DFT results

* tetragonal Al3IrLa in I4mm: HSE06 theoretical band gap Eg 0.00 eV
* Ba2PN3 in P-1, (001) surface, 18.8 Å film: HSE06 theoretical band gap Eg 2.80 eV
* cubic InMgLi2 (110) surface in Fm-3m, 14.1-Å-thick slab: HSE12s+SOC theoretical band gap Eg 0.00 eV
* α-Sr2VO4 in I4/mmm: r2SCAN theoretical band gap Eg 0.00 eV; vs lab value: Sr2VO4 (I4/mmm): band gap 0.2 eV (film, optical conductivity)
* Y2Ag2Sn in P4/mbm: r2SCAN theoretical band gap Eg 0.00 eV
* tetragonal TaSiGe2 in P-4m2: WC theoretical band gap Eg 0.00 eV
* monoclinic ordered In0.2Al0.8As0.8Sb0.2 in Cm: r2SCAN theoretical band gap Eg 1.01 eV
* triclinic CaAsP2 in P-1: HSE06 theoretical band gap Eg 1.05 eV
* CrCoNiPt in Pmmm: HSE06 theoretical band gap Eg 0.00 eV
* orthorhombic SnGe2Se2Te (110) surface in Cmc21, 17.1-Å-thick slab: HSE06 theoretical band gap Eg 1.16 eV
* ZnHgPb8Se8Te2 in Amm2: PBEsol theoretical band gap Eg 0.00 eV
* PbSn5Se6 in C2/m, (010) surface, 12.7 Å film: HSEsol+SOC theoretical band gap Eg 0.91 eV
* Mo3S2SeTe3 in Cm, sheet, 1 layer: HISS theoretical band gap Eg 1.81 eV
* hexagonal Ga3RhIr2Zr3 (10-10) surface in P-62m, 6.2-Å-thick slab: HSE06 theoretical band gap Eg 0.00 eV
* Ba3SrO4 in Cmmm: PBEsol theoretical band gap Eg 1.91 eV
* Cd2HgTe3, (010) film, about 14 Å thick ({110} on the underlying cubic axes): HSE06 theoretical band gap Eg 1.60 eV